Computed values

formula	symmetry	case	method	remark	result	observed
In₂Se	Cmcm, No. 63	-	BEEF-vdW	-	density of states within about 0.2 eV of the Fermi energy 0.301 states/eV per atom	-
YCuOTe	P4/nmm	-	DFT-r2SCAN	doubtful	mh* (harmonic average over directions) 0.470 mₑ	-
Nb₂MoZn	P4/mmm, No. 123	-0.75% uniaxial strain along [110]	BEEF-vdW	-	volume 16.7 A^3/atom	-
2H-SiC	-	-1.2% uniaxial strain along [1-100]	GFN1-xTB (tight binding)	-	volume 11.2 A^3/atom	unstrained SiC (P63mc): volume 10.34 Å³/atom (diffraction)
ScNiGe	P63mc	-	PET-OMat-S (machine-learned potential)	-	VRH shear modulus G 58.12 GPa; VRH Young's modulus 148.7 GPa; elastic stiffness coefficient c11 216.8 GPa; elastic stiffness coefficient c12 99.47 GPa; elastic stiffness coefficient c13 70.52 GPa; elastic stiffness coefficient c33 135.3 GPa	-
HgZn₃SeTe₃	R3m, No. 160	-	DFT-PBEsol	without LO-TO splitting	maximum zone-center phonon frequency (no LO-TO splitting) 216 cm⁻¹	-
Rb₂ZnSiTe₄	I4̄2m, No. 121	-	PBE0	-	volume 34.6 A^3/atom	-
Co₂Ni₂AsP	Imma, No. 74	-	DFT-r2SCAN	-	volume 11.6 A^3/atom	-
hcp Rh	P6₃/mmc, No. 194	at 12 GPa	PBEsol+SOC	-	calculated band gap 0.00 eV	Rh (Fm-3m) at ambient pressure: band gap 0 eV (a metal, no gap)
Mg3BN3	P63/m	-	DFT-PBEsol	-	calculated band gap 2.04 eV	-
TiNb₂WN₄	P3m1, No. 156	-	PBEsol+DMFT	-	largest persistent d-electron local moment in the paramagnet 0.134 μ_B; largest instantaneous d-shell moment m_inst 1.577 μ_B; QP mass enhancement 1.133	-
Rb₂LiBi	Cmcm, No. 63	-	TASK	-	electron band mass 0.24 mₑ	-